Simulation summary

VAsO₅ (space group #5) / r²SCAN / volume: 19.2 Å³/atom [measured: VAsO5 (P21/c): volume 11.92 Å³/atom (298 K, diffraction)]
ZrB₈ (space group #8) / r²SCAN / volume: 8.2 Å³/atom
TiTa₁₅Fe₃₂Al₁₆ (space group #229) / r²SCAN / volume: 12.6 Å³/atom
Ir2Si3 (space group P-3m1) / r²SCAN / volume: 14.5 Å³/atom
Hf₃MoAs₆ (space group #26) / r2SCAN+rVV10 / volume: 18.4 Å³/atom
ZrMnAu₂ (space group #194) / r²SCAN / volume: 18.9 Å³/atom
KBaLaScInN4 (space group P4/nmm) / r²SCAN / volume: 19.6 Å³/atom
ZnMoF₅ (space group #82) / r2SCAN+U / volume: 14.2 Å³/atom
HfMo₄C₅ (space group #166) / PBEsol / volume: 10.4 Å³/atom
CuZrO₃ (space group #2) / r²SCAN / volume: 11.4 Å³/atom
Ta3AgSi (space group Cm) / r²SCAN / volume: 16.9 Å³/atom
Sr3ScInSb4 (space group C2) / r²SCAN / volume: 35.3 Å³/atom
NiTiTe₄ (space group #11) / r2SCAN+rVV10 / volume: 25.9 Å³/atom
Y₂ZrN₂S₂ (space group #62) / r2SCAN+rVV10 / volume: 18.7 Å³/atom
Ge2S3 (space group R-3) / r2SCAN+rVV10 / volume: 24.3 Å³/atom
guyanaite (CrO(OH)) (space group #31) / r2SCAN+U / volume: 7.8 Å³/atom [measured: volume 7.82 Å³/atom (diffraction)]
NbCo₂As₃ (space group #187) / r2SCAN+rVV10 / volume: 14.7 Å³/atom
Sn4C (space group P-3m1) / r²SCAN / volume: 31.5 Å³/atom
hexagonal FeInO3 (space group P63/mmc) / r2SCAN+U+rVV10 / volume: 11.7 Å³/atom [measured: volume 11.67 Å³/atom (296 K, diffraction)]
BiNbSb₂Te₆ (space group #1) / r2SCAN+rVV10 / volume: 32.3 Å³/atom
BiSbSe₄ (space group #12) / r2SCAN+rVV10 / volume: 27.7 Å³/atom
YScF₆ (space group #26) / r²SCAN / volume: 11.4 Å³/atom
MoNi₂ZnP₃ (space group #11) / r2SCAN+rVV10 / volume: 13.6 Å³/atom
Mn3Ni2Si (space group Fd-3m) / r²SCAN / volume: 12.7 Å³/atom